First-principles data

r2SCAN+D3(BJ)-ATM run on rhombohedral Mg₃Al₂O₆ in R3m, lattice fixed to that of Mg₃Ga₂O₆ finished: ε∞ (isotropic average) = 2.989, directionally averaged long-wavelength refractive index = 1.729, refractive index difference ne − no = -0.031
DFT-HSE06 run on In3Ga2P4Sb in Cm finished: calculated density = 4.821 g/cm3, nearest-neighbor distance averaged over all atoms = 2.453 Å, a = 13.72 Å, lattice parameter b = 4.140 Å, lattice constant c = 10.15 Å, conventional-cell β = 119.4 °
HSEsol+SOC run on trigonal LaTiNi₂Ge₂ in P3̄m1 finished: calculated band gap Eg = 0.00 eV
DFT-PBEsol run on triclinic Ag₂Al₂S₂TeSe in P1 finished: me* = 0.16 m0
MS2 run on trigonal GaAlN₂ in P3m1 finished: atomic volume = 10.8 Å3/atom
DFT-PBEsol run on LaFe2Ge2 in I4/mmm, -0.8% uniaxial strain along [100] finished: lowest zone-centre optic mode frequency (negative when imaginary) = 117.8 cm⁻¹
r2SCAN+rVV10 run on rhombohedral ScInSb₂S₆ in R3m, under biaxial strain of +1.5% in the (0001) plane finished: calculated min. direct gap = 0.925 eV
DFT (LDA) run on trigonal MgZn₂O₃ in P3m1 finished: calculated min. direct gap = 1.319 eV; vs measured: MgZn2O3 (alloy, P63mc): band gap 3.99 eV (film, optical transmission)
MACE-MPA-0 (machine-learned potential) run on hexagonal potassium metagallate in P6₃/mmc finished: arithmetic mean of the Voigt and Reuss shear moduli = 53.28 GPa, aggregate Young's modulus Y (VRH) = 136.1 GPa, elastic tensor component C11 = 181.9 GPa, elastic tensor component C12 = 87.29 GPa, elastic tensor component C13 = 39.62 GPa, elastic tensor component C33 = 220.5 GPa
DFT-r2SCAN run on hexagonal YCu₂Al₃ in P6/mmm, sheared by +1.5% between the [0001] and [112̄0] axes (remark: without LO-TO splitting) finished: highest Γ-point phonon frequency = 472 cm⁻¹
DFT-r2SCAN run on monoclinic La₂YFe₃Si₆ in C2/m finished: atomic volume = 17.5 Å3/atom
mTASK run on rhombohedral Ag₅H₄F in R3̄m finished: orientationally averaged effective hole mass (harmonic average) = 0.247 m0
DFT (LDA) run on W3Cu2 in I4/mmm finished: atomic volume = 13.7 Å3/atom
PET-OMat-S (machine-learned potential) run on hexagonal Hf₄AuC₂As in P6̄m2 finished: atomic volume = 16.2 Å3/atom
DFT-r2SCAN run on tetragonal Ti₃Pt₃Ge₂Sn in I4̄m2 finished: orientationally averaged effective hole mass (harmonic average) = 0.637 m0
PET-MAD-S 1.6 (machine-learned potential) run on tetragonal Ti₂VAu in P4₂/mmc (remark: without LO-TO splitting) finished: highest Γ-point phonon frequency = 316 cm⁻¹
rev-vdW-DF2 run on In4AsN3 in Pm-3m (remark: doubtful: the cell and its end members may not have kept one structure) finished: alloy formation enthalpy from the Fm3̄m parent compounds InN and InAs = 390.2 meV per atom
PET-OMat-S (machine-learned potential) run on Mg2Pd in I4/mmm, on the lattice of Ti2Pd finished: lowest zone-centre optic mode frequency (negative when imaginary) = 206.9 cm⁻¹
DFT (LDA) run on orthorhombic In₃AlAs₂Sb₂ in Pmm2, +2% uniaxial deformation along [010] finished: atomic volume = 29.4 Å3/atom
MS-PBEl run on cubic magnesium metasilicate perovskite finished: ΔHf = -2.33 eV/atom; vs measured: MgSiO3 (enstatite (α1), Pbca): formation enthalpy -1550 kJ/mol (298 K)
SevenNet-l3i5 (machine-learned potential) run on trigonal BaIrSiO₆ in P312, +2% uniaxial deformation along [112̄0] finished: E(ε) − E(0) = 2.221 meV per atom, stress along the uniaxial loading direction (positive for tension) = 2.557 GPa
DFT-HSE06 run on cubic MgCu₂Cd in Fm3̄m, lattice fixed to that of MgCu₂In finished: electronic density of states near the Fermi level (within about 0.2 eV) = 0.234 states/eV per atom, average electron speed at the Fermi level = 14.88 10⁵ m/s
DFT-r2SCAN run on tetragonal CdHgTe₂ in P4̄m2, 4/4 superlattice finished: mean κ_lat (T = 300 K) = 1.109 W m⁻¹ K⁻¹, κL perpendicular to c at 300 K = 1.135 W m⁻¹ K⁻¹, direction-averaged lattice contribution to the thermal conductivity at 300 K with every element isotopically pure = 1.113 W m⁻¹ K⁻¹
r2SCAN+D3(BJ) run on Sc2InN in C2/m finished: electronic density of states near the Fermi level (within about 0.4 eV) = 0.468 states/eV per atom